Simulation summary

Crystal & Space group & System & Theory & Remark & Result & experiment \\
\hline
strontium lead indium oxide (Sr15PbIn16O40) & P1 & - & r2SCANh & - & formation energy -2.30 eV/atom & - \\
AgFeO6Se2 & Pna21 & neutral vacant Fe site (VFe), Fe-rich conditions & r2SCAN+U & - & formation energy 7.04 eV & - \\
Ba2Mg2Al15 intermetallic & R-3m & (11-23) slab & r2SCAN+rVV10 & - & surface energy 0.90 J/m2 & - \\
S3Sb2 & Pnma & - & the study of doping limits (r2SCAN+rVV10, against HSE06's band edges) & - & n-type doping limit below the conduction-band bottom 0.51 eV; p-type doping limit above the valence-band top 0.28 eV & - \\
Ba2CuScO4 & P4/mmm & - & DD-r2SCANH with spin-orbit coupling & - & excess of the least direct gap over the band gap by DD-r2SCANH 0.13 eV & - \\
tantalum niobium carbide (Ta2Nb3C4) & C2/m & Mg at infinite dilution & r2SCAN & - & heat of solution of Mg 0.95 eV; heat of solution of Mg at saturation 0.95 eV; change of volume by one atom of Mg 1.7 Å³ & - \\
chalcopyrite CuSe2Tl & - & - & r2SCAN+rVV10 & - & formation energy -0.28 eV/atom & formation enthalpy -97.91 kJ/mol (298 K, EMF with Cu4RbCl3I2 solid electrolyte) \\
pyrite CuS2 & - & - & r2SCAN & - & volume 16.1 Å³/atom & volume 16.17 Å³/atom (diffraction) \\
copper hafnium telluride (Cu4HfTe4) & R3m & - & r2SCAN+rVV10 & - & density 7.36 g/cm³; energy above competing phases 51 meV/atom; cohesive energy 4.03 eV/atom & - \\
silver magnesium indium selenide (AgMg2InSe4) & Cm & O substituting for Se (OSe) & the study of a defect (r2SCAN+rVV10, against HSE06's band edges) & - & defect's formation energy in mid-gap, under the growth that favours it 1.26 eV & - \\
barium cobalt oxide (Ba3CoO5) & I4/mcm & - & r2SCAN+U & - & largest atomic moment 2.95 μB; magnetisation 0.00 T; lead of parallel spins over the best other order -1 meV per magnetic atom & - \\
C2I9La5 & P-1 & - & r2SCAN & - & formation energy -1.51 eV/atom & - \\
Zr3Co8In intermetallic & P3m1 & - & r2SCAN & - & volume 13.9 Å³/atom & - \\
gadolinium zirconium nickel arsenide (GdZrNi2As2) & P63/mmc & - & r2SCAN & - & bulk modulus 134 GPa & - \\
titanium nitride (Ti3N) & R-3c & (01-12) slab & r2SCAN & - & surface energy 2.32 J/m2 & - \\
Hf3Si & P42/n & - & r2SCAN+rVV10 & - & magnetic moment 0.00 μB/atom & - \\
CaLa4N4 & I4/m & - & PBEsol & the magnetic order is undecided & largest atomic moment 0.06 μB; magnetisation 0.07 T; size of the spin polarisation at Fermi level 10 % & - \\
bismuth aluminum oxide (BiAlO4) & Cmmm & - & r2SCAN & - & magnetic moment 0.00 μB/atom & - \\
KCaAsTe3 & P21/c & (100) surface & r2SCAN+rVV10 & - & ionization potential 4.00 eV & - \\
strontium samarium aluminum oxide (SrSmAl3O7) & Cmm2 & (100) slab & r2SCAN & - & surface energy 1.72 J/m2 & - \\
Y3Pd2Ag3 intermetallic & P-62m & - & r2SCAN+rVV10 & - & density 7.78 g/cm³; energy above competing phases 15 meV/atom; cohesive energy 4.49 eV/atom; states at Fermi level 0.68 per eV per atom & - \\
CaSc4Au5 intermetallic & P4/mmm & - & r2SCAN & - & magnetic moment 0.00 μB/atom & - \\
strontium lanthanum platinum phosphide (SrLaPt2P2) & P-6m2 & - & r2SCAN & - & formation energy -1.41 eV/atom & - \\
zinc-blende AlP & F-43m & - & r2SCAN & - & density 2.35 g/cm³; energy above competing phases -598 meV/atom & density 2.424 g/cm³ (zincblende, calculated from unit cell) \\
Mg3S2Se & Cc & (010) slab & r2SCAN+rVV10 & - & ionization potential 6.58 eV & - \\
ZrNiPb intermetallic & F-43m & - & r2SCAN+rVV10 & - & formation energy -0.51 eV/atom & - \\
GaS3Te2Y6 & C2/m & (010) slab & r2SCAN+rVV10 & - & work function 2.99 eV & - \\
PdHfF6 & R-3 & - & r2SCAN+rVV10 & - & bulk modulus 27 GPa & - \\
Ca16NiO32Si7 & P1 & - & r2SCAN & - & volume 12.4 Å³/atom & - \\
Cu2HgSeSiTe3 & Cm & - & r2SCAN & - & formation energy -0.19 eV/atom & - \\
Mn3Ni5 intermetallic & Cmmm & (221) slab & RPBE & - & adsorption energy of C by RPBE 2.28 eV & - \\
Pr2GaSe & Cmcm & neutral Se vacancy, Se-rich & r2SCAN & - & formation energy 4.93 eV & - \\